DFT results

compound & space group & theory & remark & result & lab value \\
\hline
NaCl-type lanthanum monoselenide & - & BEEF-vdW & - & a 6.139 Å & a = 6.066 Å (NaCl type) \\
D019 yttrium trialuminide & - & optB86b-vdW & - & E_f -0.47 eV/atom & formation enthalpy -185.6 kJ/mol (Calvet calorimetry) \\
anti-CdCl2-type yttrium hypocarbide & - & r2SCAN meta-GGA & - & magnetic moment 0.10 Bohr magnetons per atom & - \\
inverse Heusler Fe2CoGa & - & vdW-DF3-opt2 & - & magnetic moment 1.26 Bohr magnetons per atom & Fe2CoGa (L2_1, Fm-3m): saturation moment per atom 1.27 μB \\
Tl3AsSe3 (thallium arsenic selenide) & R3m & rev-vdW-DF2 & - & a 9.971 Å; length of lattice vector c 7.139 Å & a = 9.87, c = 7.094 Å (diffraction) \\
RhSb3 & Im-3 & HSE06 hybrid DFT & - & volume per atom 24.7 Å³ per atom & volume 24.59 Å³/atom (diffraction) \\
Li3NiCoMnO6 & C2 & HSEsol & in its own antiferromagnetic order & magnetic moment 0.00 Bohr magnetons per atom & - \\
ferroselite (iron diselenide) & - & LAK & - & G (polycrystalline average) 34.6 GPa; polycrystalline Young's modulus E 86.8 GPa; polycrystalline Poisson's ratio ν 0.253; single-crystal elastic constant C11 137 GPa; single-crystal elastic constant C12 39.2 GPa; single-crystal elastic constant C13 32.7 GPa & - \\
beta-iron monoboride & Pnma & r2SCAN0 & - & E_f -0.15 eV/atom & formation enthalpy -71.2 kJ/mol (powder, 298 K) \\
PbTaSe2 & P-6m2 & optB88-vdW & - & longitudinal sound speed 3.18 km/s; shear wave velocity 1.56 km/s; Debye temperature T_D 160 K & Debye temperature 145 K (single crystal, calorimetric, low-temperature heat capacity) \\
Mg2Pb & Fm-3m & r2SCAN meta-GGA & - & volume per atom 26.6 Å³ per atom & volume 26.38 Å³/atom (293 K, diffraction) \\
BaSm2Ti4O12 & Pm & HSEsol & 4f levels left out & computed minimum direct energy gap 3.83 eV & - \\
NbNi3 & Pmmn & r2SCAN meta-GGA & - & cohesion energy 5.36 eV/atom & - \\
pyrite-type NiSe2 & Pa-3 & MS2 & - & spin contribution to the Ni magnetic moment 1.28 Bohr magnetons & - \\
β-beryllium diiodide & - & HSE06 hybrid DFT & it relaxed far from the starting structure & a 13.096 Å; length of lattice vector c 21.102 Å & a = 12.19, c = 21.325 Å (diffraction) \\
rock-salt EuSe & Fm-3m & optB88-vdW & - & magnetic moment 3.49 Bohr magnetons per atom & saturation moment per atom 3.35 μB (NaCl type, 0 K, ferromagnetic state in applied field) \\
tetragonal diplatinum silicide & - & BLYP & - & E_f -0.63 eV/atom & formation enthalpy -190 kJ/mol, or -0.64 eV/atom (298.15 K, calorimetry) \\
BaTiSi3O9 & P-6c2 & HSEsol & - & volume per atom 13.1 Å³ per atom & volume 13.31 Å³/atom (diffraction) \\
Tl4Nb2S11 & P-1 & GGA-PBEsol & - & a 7.668 Å; cell parameter along the b axis 8.811 Å; length of lattice vector c 13.143 Å; α 72.95 degrees; unit-cell angle β 88.91 degrees; unit-cell parameter γ 85.95 degrees & - \\
C14 HfAl2 & P63/mmc & r2SCAN+D4 & - & volume per atom 17.0 Å³ per atom & - \\
KTaO3 & Pm-3m & HSEsol & - & a 3.961 Å & a = 3.989 Å (perovskite) \\
hcp yttrium & - & RPBE & - & a 3.701 Å; length of lattice vector c 5.751 Å & a = 3.65, c = 5.73 Å (293 K) \\
γ′-Fe4N & Pm-3m & HSE06 hybrid DFT & - & volume per atom 11.3 Å³ per atom & Fe4N (P-43m): volume 10.89 Å³/atom (diffraction) \\
CaFe4Sb12 & Im-3 & vdW-DF-cx & - & spin contribution to the Fe magnetic moment 0.55 Bohr magnetons & - \\